First-principles data

AgCu$_2$Sn (F$\bar{4}$3m)
functional: GGA-PBEsol
atomic volume: 15.4 Å³ per atom

Cu2AlGaS4 (I-4), -1% biaxial strain in the (001) plane
functional: GGA-PBE
remark: doubtful
ε$_s$: 9.9

TiCo (Pm$\bar{3}$m), -1.5% (001) biaxial strain
functional: PET-OMat-S (machine-learned potential)
atomic volume: 13.1 Å³ per atom

2H-SnS2 (P-3m1), +1% uniaxial strain along [1-100]
functional: PBE+D3(BJ)
a-axis length: 3.693 Å
c: 5.779 Å
mass density: 4.475 g cm⁻³
average nearest-neighbor distance ⟨d$_{NN}$⟩: 2.582 Å
d$_{min}$(S–first shell): 2.582 Å
longest S bond length in the first coordination shell: 2.596 Å
observed: unstrained SnS2 (CdI2 type, P-3m1): a = 3.643 Å (single crystal); unstrained SnS2 (hexagonal, P-3m1): density 4.5 g/cm³

InCl (Cmcm)
functional: PET-OMAD-S (machine-learned potential)
atomic volume: 27.7 Å³ per atom
observed: InCl (P213): volume 29.56 Å³/atom (diffraction)

ordered Ba$_{0.5}$Sr$_{0.5}$H$_2$ (P4/mmm)
functional: GGA-PBEsol
atomic volume: 18.4 Å³ per atom

Al$_3$P$_2$As (P3m1)
functional: PBE0@PBE
calculated E$_g$ (direct): 3.238 eV

wurtzite AlSb (P63mc), +2.25% biaxial strain in the (0001) plane, other dimensions held
functional: DFT-LDA
direction-averaged hole mass m$_h$ (harmonic mean): 0.175 m_0
E$_{strained}$ − E$_{unstrained}$: 11.70 meV/atom
mean in-plane stress (negative in compression): 2.814 GPa
observed: unstrained AlSb (zincblende, F-43m): hole mass 0.4 m_e (300 K)

Pb6MgSe7 (R-3m)
functional: BLYP
direction-averaged hole mass m$_h$ (harmonic mean): 0.132 m_0

spinel Co$_3$O$_4$
functional: GGA-PBEsol
remark: not the ground state
atomic volume: 9.1 Å³ per atom
observed: volume 9.37 Å³/atom (diffraction)

MoFeNi (P2$_1$/m)
functional: GGA-PBE
atomic volume: 12.3 Å³ per atom

AlB5P6 (Amm2)
functional: DFT-LDA
density of states N(E) averaged over approximately E$_F$ ± 0.4 eV: 0.067 states/eV per atom

PbZnSe$_2$ (Cm)
functional: rev-vdW-DF2
atomic volume: 27.8 Å³ per atom

InGaAl2N4 (P-42m)
functional: r2SCAN+D3(BJ)
atomic volume: 11.8 Å³ per atom

CoAg$_2$ (P$\bar{3}$m1)
functional: GGA-PBEsol
remark: not the ground state
net spin moment: 0.55 Bohr magnetons per atom

FeSi-type CoSi, -4.5% [110] uniaxial strain
functional: PET-MAD-S 1.6 (machine-learned potential)
atomic volume: 10.3 Å³ per atom